rock-salt MgO, Ag_{Mg} defect, substituted fraction x = 1/16
functional: B1WC
computed max. energy gap near EF: 3.598 eV
computed gap between the highest occupied and lowest unoccupied levels: 0.000 eV
net spin magnetic moment per cell: 1 Bohr magnetons
maximum spin magnetic moment on a single atom: 0.418 Bohr magnetons
experiment: undoped MgO (Fm-3m): band gap = 7.77 eV (reflectance)

ordered LaTe0.75S0.25 [No. 166], (11-20) face, film thickness 4.4 Å
functional: HSE06 hybrid DFT
computed band-gap energy: 0.00 eV

orthorhombic InLaO3 [No. 62]
functional: r2SCAN meta-GGA
volume per atom: 14.1 Å^3/atom
experiment: volume = 13.97 Å³/atom (295 K, diffraction)

manganese zinc oxide (MnZn2O3) [No. 9], neutral H_{i} defect, simulation box of 36 atoms
functional: r2SCAN+rVV10
remark: doubtful
net spin magnetic moment per cell: 0.033 Bohr magnetons
maximum spin magnetic moment on a single atom: 4.104 Bohr magnetons

beryllium hydride (BeH2) [No. 122], (110) face, film thickness 11.1 Å
functional: DFT-LDA
conduction band minimum below the vacuum level: 2.46 eV

Ag2SeO4 [No. 70]
functional: HSE06 hybrid DFT
volume per atom: 15.3 Å^3/atom
experiment: volume = 14.60 Å³/atom (diffraction)

erbium nickel carbide (ErNiC2) [No. 38], Lu_{Er} defect, 25% Lu doping
functional: PBEsol+DMFT
maximum long-time d-shell magnetic moment in the paramagnetic phase: 0.032 Bohr magnetons
max. instantaneous d moment: 1.060 Bohr magnetons

TiNb2Sn [F-43m], (110) surface, 9.3 Å film
functional: vdW-DF3-opt2
remark: doubtful: it includes the strain energy of another functional's geometry
surface energy per unit area: 1.88 J m-2

francium ruthenium fluoride (FrRuF6) [No. 166]
functional: HLE17
magnetization M: 0.38 μ_B/atom

GeP, neutral Ge_{P} defect in a sheet, P-rich limit, 48-atom supercell
functional: r2SCAN meta-GGA
remark: doubtful: a missing or small moment may come from starting with too little spin, or none
formation energy E_f: 1.44 eV

Cd3Mg3S2Se4 [No. 156], As_{S} defect (next to 4 Mg), substituted fraction x = 1/8
functional: DD-r2SCANH
computed gap between the highest occupied and lowest unoccupied levels: 1.661 eV
net spin magnetic moment per cell: 1 Bohr magnetons
maximum spin magnetic moment on a single atom: 0.440 Bohr magnetons

Tl3SeI [No. 194]
functional: DFT (PBEsol)
computed max. energy gap near EF: 0.893 eV
computed gap between the highest occupied and lowest unoccupied levels: 0.893 eV